According to DFT-r2SCAN, Br4Ca3F2 (I4/mmm) has a computed E_g^dir of 4.636 eV.
At the DFT-PBEsol level, O3SrTi (R3m) (on the lattice of BaTiO3) shows a computed E_g^dir of 3.152 eV. In the lab, unstrained O3SrTi (perovskite, Pm-3m) shows a smallest direct gap of 3.75 eV (ellipsometry).
According to HSE06@PBE, ordered MgSe0.75S1.25 (P1) has a computed E_g^dir of 1.301 eV.
At the PBE0 level, K2SeBr6 (Fm-3m) (+1% uniaxial strain along [110]) shows a computed E_g^dir of 3.428 eV.